DFT results

At the hybrid DFT (HSE06) level, a freestanding sheet of monoclinic CrCl₃ (2 layers) shows a calculated band gap of 3.90 eV. In experiments on CrCl3 (C2/m), the band gap is 2.68 eV (film, 1 layer, 4.3 K, scanning tunnelling spectroscopy).
According to PBE0, Hg₄TiGeSe₈ [C2] has a calculated band gap of 2.21 eV.